Within PET-OMAD-S (machine-learned potential), HfSiC2 (Cm, No. 8) is found to have a shear modulus (Hill average) of 37.15 GPa, a Young's modulus (Hill average) of 103.5 GPa, a Poisson's ratio (Hill average) of 0.394, a longitudinal speed of sound in a polycrystal of 5.299 km/s, a transverse speed of sound in a polycrystal of 2.221 km/s and an elastic Debye temperature of 320.4 K. Ge2SSe (R-3m, No. 166) was studied in PET-OMAD-S (machine-learned potential), where its shear modulus (Hill average) equals 35.05 GPa, its Young's modulus (Hill average) equals 89.29 GPa, its elastic constant C11 equals 110.7 GPa, its elastic constant C12 equals 33.73 GPa, its elastic constant C13 equals 53.14 GPa and its elastic constant C33 equals 91.09 GPa. Si5GeN8 (Pm) was studied in DFT (PBE), where its shear modulus (Hill average) equals 111.1 GPa and its Young's modulus (Hill average) equals 285.8 GPa. Ti7ZrSi8 (Pmmm, No. 47) was studied in PET-OMAD-S (machine-learned potential), where its shear modulus (Hill average) equals 47.51 GPa, its Young's modulus (Hill average) equals 127.0 GPa, its Poisson's ratio (Hill average) equals 0.337, its longitudinal speed of sound in a polycrystal equals 6.450 km/s, its transverse speed of sound in a polycrystal equals 3.197 km/s and its elastic Debye temperature equals 437.7 K. zinc-blende SiGe was studied in DFT (PBEsol), where its shear modulus (Hill average) equals 55.37 GPa, its Young's modulus (Hill average) equals 135.3 GPa, its elastic constant C11 equals 136.0 GPa, its elastic constant C12 equals 53.58 GPa and its elastic constant C44 equals 67.49 GPa. Si3Ge2Sn (P3m1, No. 156) was studied in GFN1-xTB (tight binding), where its shear modulus (Hill average) equals 26.70 GPa, its Young's modulus (Hill average) equals 70.77 GPa, its elastic constant C11 equals 102.1 GPa, its elastic constant C12 equals 53.97 GPa, its elastic constant C13 equals 41.38 GPa and its elastic constant C33 equals 130.9 GPa. Within rigid-ion Morse (force field), cubic perovskite TiSrO3 is found to have a shear modulus (Hill average) of 96.33 GPa, a Young's modulus (Hill average) of 242.8 GPa, an elastic constant C11 of 255.2 GPa, an elastic constant C12 of 125.9 GPa, an elastic constant C44 of 125.9 GPa and a Poisson's ratio (Hill average) of 0.261. In the lab, TiSrO3 (Pm-3m) shows a shear modulus of 116.78 GPa (perovskite, cubic, 298 K, Hill average of single-crystal constants, ultrasonic pulse), a Young's modulus of 267 GPa, a C11 of 319 GPa (cubic perovskite, 298 K), a C12 of 103 GPa (cubic perovskite), a C44 of 125 GPa (cubic perovskite, resonant ultrasound spectroscopy) and a Poisson's ratio of 0.23. Within SevenNet-l3i5+D3(BJ) (machine-learned potential), VScPb2O6 (Amm2, No. 38) is found to have a shear modulus (Hill average) of 27.88 GPa, a Young's modulus (Hill average) of 75.37 GPa, a Poisson's ratio (Hill average) of 0.352, a longitudinal speed of sound in a polycrystal of 4.058 km/s, a transverse speed of sound in a polycrystal of 1.940 km/s and an elastic Debye temperature of 272.2 K. Within MACE-MPA-0 (machine-learned potential), SnAuAg2 (Pm, No. 6) is found to have a shear modulus (Hill average) of 14.95 GPa and a Young's modulus (Hill average) of 41.94 GPa. AgCu2Ti3 (Pmmn, No. 59) was studied in MACE-MPA-0 (machine-learned potential), where its shear modulus (Hill average) equals 47.95 GPa, its Young's modulus (Hill average) equals 127.5 GPa, its Poisson's ratio (Hill average) equals 0.330, its longitudinal speed of sound in a polycrystal equals 5.264 km/s, its transverse speed of sound in a polycrystal equals 2.651 km/s and its elastic Debye temperature equals 356.1 K. Mo2W2ZrHf (Imm2, No. 44) was studied in PET-OMAD-S (machine-learned potential), where its shear modulus (Hill average) equals 61.05 GPa, its Young's modulus (Hill average) equals 166.0 GPa, its Poisson's ratio (Hill average) equals 0.359, its longitudinal speed of sound in a polycrystal equals 4.652 km/s, its transverse speed of sound in a polycrystal equals 2.179 km/s and its elastic Debye temperature equals 279.4 K. Within DFT-LDA, LaNaAsI (P4/mmm, No. 123) is found to have a shear modulus (Hill average) of 25.04 GPa, a Young's modulus (Hill average) of 63.70 GPa, an elastic constant C11 of 95.42 GPa, an elastic constant C12 of 51.93 GPa, an elastic constant C13 of 11.30 GPa and an elastic constant C33 of 87.50 GPa.